Calculated properties

BiNiO(AsO4) in P-1; r2SCAN+U; heat of formation -1.47 eV per atom
manganese gold nitride Mn₇AuN₂ in P4/mmm; r2SCAN meta-GGA; heat of formation -0.41 eV per atom
orthorhombic MoCaO₃; r2SCAN+U; total magnetic moment per atom 0.00 μB/atom
Ga₂Te₅ (digallium pentatelluride) in I4/m, (121) surface plane; r2SCAN+rVV10; specific surface energy 0.38 J/m2
intermetallic CoOs₃(0001) slab in P-6m2; r2SCAN meta-GGA; specific surface energy 2.57 J/m2
indium aluminum antimonide InAlSb₂ in P-4m2; G0W0@HSE06; lowest direct HSE06+G0W0 bandgap 1.49 eV; smallest vertical gap relative to the band gap Eg, both from HSE06-based G₀W₀ 0.00 eV
Ti₂GeSi in P2₁/m; r2SCAN meta-GGA; heat of formation -0.71 eV per atom
scandium iron aluminum germanide Sc₃FeAl₃Ge₂ in P-62m; r2SCAN meta-GGA; ρ 4.53 g cm⁻³; formation energy with respect to competing phases -27 meV/atom; energy of cohesion 4.61 eV per atom; DOS at the Fermi level 0.16 per eV per atom
Cu₅O₁₀As₂ in P-1; r2SCAN+U+rVV10; largest atomic magnetic moment 0.70 μ_B; μ0M 0.00 T; energy gain of the FM state over the most stable alternative spin configuration -12 meV per magnetic atom
intermetallic Fe₃Ni in Cmmm; r2SCAN+DMFT at 600 K with a fixed double counting; relative DMFT spectral weight of the magnetic ions at the poorer gap edge (taken as 0 for no gap or a gap set by a wide band) 0.00 %
cesium cobalt selenide Cs₂CoSe₂ in Ibam; r2SCAN meta-GGA; bulk elastic modulus 20 GPa
ZrTi2O6 in P1, (010) surface; r2SCAN+U; specific surface energy 1.14 J/m2
SrCu2Cd2 in C2/m; r2SCAN meta-GGA; cell volume per atom 21.9 Å³/atom
Zr3TiCu2 in P4mm; r2SCAN meta-GGA; cell volume per atom 18.2 Å³/atom
FeK₃As₂O₆ in P-3m1; HSE06 hybrid DFT (remark: the magnetic order is undecided); total magnetic moment per atom 0.00 μB/atom
strontium gallium oxide Sr₃Ga₂O₆ in Pa-3, spin-restricted; r2SCAN meta-GGA; modulus of rigidity 41.1 GPa; elastic modulus 107 GPa
C₄H₄N₈ in P2₁/c; r2SCAN meta-GGA; modulus of rigidity 7 GPa; elastic modulus 17 GPa
C20H4B2F10 in P-1; HSE06+D3; cell volume per atom 11.2 Å³/atom
Mg2P2Se6 in R-3; diffusion Monte Carlo on cohesion (with LDA's fixed nodes, against r2SCAN+rVV10); ΔE_coh (DMC − DFT) -0.15 eV per atom
intermetallic TiIrZn in Pnma; r2SCAN meta-GGA; modulus of rigidity 49 GPa; elastic modulus 134 GPa
YCo2In in Pmma; r2SCAN meta-GGA (remark: the magnetic order is undecided); total magnetic moment per atom 0.00 μB/atom
intermetallic ZrAuIn in P-62c; r2SCAN meta-GGA; ρ 10.95 g cm⁻³; formation energy with respect to competing phases 96 meV/atom; energy of cohesion 4.34 eV per atom; DOS at the Fermi level 0.57 per eV per atom
BaB₂O₄ (BBO) in R3c; diffusion Monte Carlo on cohesion (with LDA's fixed nodes); cohesive energy E_coh from diffusion quantum Monte Carlo 6.51 eV per atom
intermetallic YZrGa₃ in Cmcm; r2SCAN meta-GGA; bulk elastic modulus 96 GPa
θ-copper dialuminide in I4/mcm; r2SCAN meta-GGA; cell volume per atom 14.3 Å³/atom; vs measured: volume = 14.96 Å³/atom (diffraction)
gallium aluminum nitride GaAl₂N₃ in Cmc2₁; a learned potential, quasi-harmonic to first order, on a structure that the potential relaxed and DFT didn't; direction-averaged linear CTE at 300 K (MLIP) 3.2 ppm/°C; mean linear thermal expansion coefficient from 300 to 1000 K predicted by a machine-learning potential 5.0 ppm/°C; average Grüneisen parameter at 300 K from a machine-learning potential 0.81; constant-volume temperature derivative of pressure at 300 K from a machine-learned force field 1.96 MPa/K; linear thermal expansion coefficient along the a axis at 300 K from a machine-learning potential 3.4 ppm/°C; coefficient of thermal expansion in the b direction at 300 K calculated with a machine learning interatomic potential 3.4 ppm/°C
hafnium gallium nitride Hf₃GaN in Pm-3m; r2SCAN meta-GGA; ρ 12.26 g cm⁻³; energy of cohesion 6.17 eV per atom; DOS at the Fermi level 0.566 per eV per atom
titanium niobium aluminum carbide TiNb₃Al₂C₂ in P3m1; r2SCAN meta-GGA; cell volume per atom 14.4 Å³/atom
yttrium iridium silicide Y₂Ir₁₂Si₇ in P-3; r2SCAN meta-GGA; cell volume per atom 15.0 Å³/atom
hafnium tin oxide HfSn₂O₆ in P4₂/mnm; r2SCAN meta-GGA; total magnetic moment per atom 0.00 μB/atom
HfZn3Ga3 in P4/mmm, (001) surface; r2SCAN meta-GGA; specific surface energy 0.83 J/m2
Mg2Mn3O8 in P63mc, (10-10) surface; r2SCAN+U; specific surface energy 1.28 J/m2